{"formula": "cubic RbAu", "sg": "No. 221", "case": "+1.5% biaxial strain in the (001) plane", "xc": "PBE", "density [g cm⁻³]": 6.224, "mean nearest-neighbour distance [Å]": 3.658, "shortest bond length from Au to its first coordination sphere [Å]": 3.658, "distance from gold to the furthest atom in its first coordination sphere [Å]": 3.658, "lattice strain Δd/d0 of the (001) planes [%]": -0.960, "experiment": "unstrained RbAu (CsCl type, Pm-3m): density = 6.78 g/cm³"}
{"formula": "orthorhombic Nb2MoSi6", "sg": "No. 21", "case": "-0.75% biaxial strain in the (001) plane", "xc": "PBEsol", "average volume per atom [Å³/atom]": 13.8}
{"formula": "rhombohedral PbSnSTe", "sg": "No. 160", "case": "-0.5% biaxial strain in the (0001) plane", "xc": "PBEsol", "average volume per atom [Å³/atom]": 28.1}
{"formula": "Ca3NBi", "sg": "Pm-3m", "case": "on the lattice of Sr3NBi", "xc": "PBEsol", "calculated smallest direct gap [eV]": 0.184}
{"formula": "YGa2Al3N6", "sg": "P3m1", "xc": "PBEsol", "calculated smallest direct gap [eV]": 2.242}
{"formula": "HfZrO4", "sg": "P-4m2", "case": "+2% uniaxial strain along [110]", "xc": "WC", "calculated smallest direct gap [eV]": 4.147}
{"formula": "trigonal ordered ZrS1.5Se0.5", "sg": "No. 164", "xc": "HSE06@PBE", "calculated bandgap [eV]": 1.26}
{"formula": "orthorhombic Ba2ZrSnO6", "sg": "No. 65", "case": "on the lattice of Pb2ZrSnO6", "xc": "PBE", "calculated smallest direct gap [eV]": 3.687, "experiment": "unstrained BaZr0.5Sn0.5O3 (alloy, Pm-3m): band gap = 4.2 eV (UV-vis diffuse reflectance at room temperature)"}
{"formula": "antifluorite Rb2Se", "xc": "PBEsol", "CBM effective mass [m_0]": 0.31}
{"formula": "Ag3AsSe3", "sg": "R3c", "case": "at 1.5 GPa", "xc": "PBEsol", "remark": "doubtful: the gap is so narrow that the bands may be inverted", "orientationally averaged effective hole mass (harmonic average) [m_0]": 0.291}
{"formula": "hexagonal NbMo3N4", "sg": "No. 187", "case": "P-6m2 order with 12% unlike pairs", "xc": "PBEsol", "N(E) within ~0.4 eV of EF [states/eV per atom]": 0.450}
{"formula": "Sn2SbNbO6", "sg": "Pmm2", "xc": "LDA", "remark": "doubtful: it includes the strain energy of another functional's geometry", "formation energy [eV atom⁻¹]": -1.77}
{"formula": "MgCu2-type SrPt2", "xc": "LDA", "average volume per atom [Å³/atom]": 18.9}
{"formula": "delta1-MoN", "case": "+2.4% biaxial strain in the (0001) plane, other dimensions held", "xc": "PET-MAD-S 1.6 (machine-learned potential)", "lowest zone-centre optic mode frequency (negative when imaginary) [cm⁻¹]": 286.8}
{"formula": "monoclinic ordered ZnS0.6Se0.4", "sg": "No. 8", "case": "+2% uniaxial strain along [001]", "xc": "Stillinger-Weber (force field)", "E_strained − E_unstrained [meV per atom]": 2.536, "uniaxial stress (tension positive) [GPa]": 1.939}
{"formula": "Pb2ZrTiO6", "sg": "I4/m", "case": "+1.5% biaxial strain in the (001) plane", "xc": "PBEsol", "lattice strain Δd/d0 of the (001) planes [%]": -1.092}
{"formula": "monoclinic SnGeSi4N8", "sg": "No. 6", "xc": "SevenNet-0 (machine-learned potential)", "lowest zone-centre optic mode frequency (negative when imaginary) [cm⁻¹]": 86.58}
{"formula": "Cs2SeBr6", "sg": "Fm-3m", "xc": "PBE", "average volume per atom [Å³/atom]": 38.3}
{"formula": "SnGeBi4Se8", "case": "2D slab", "xc": "r2SCAN", "formation energy [eV atom⁻¹]": -0.35}
{"formula": "orthorhombic AlB5N6", "sg": "No. 38", "xc": "r2SCAN+D3(BJ)", "calculated bandgap [eV]": 3.59}
{"formula": "tetragonal Ge2HfTiO6", "sg": "No. 123", "xc": "r2SCAN", "remark": "doubtful: it includes the strain energy of another functional's geometry", "formation energy [eV atom⁻¹]": -2.21}
{"formula": "orthorhombic Ag6SnSb", "sg": "No. 25", "xc": "PBEsol", "distance from silver to the furthest atom in its first coordination sphere [Å]": 3.093}
{"formula": "trigonal Al6P5As", "sg": "No. 156", "case": "at 3 GPa", "xc": "PBEsol", "volume change [%]": -3.275}
{"formula": "monoclinic Zr3Si3N8", "sg": "No. 6", "xc": "PBEsol", "remark": "doubtful", "orientationally averaged effective hole mass (harmonic average) [m_0]": 1.471}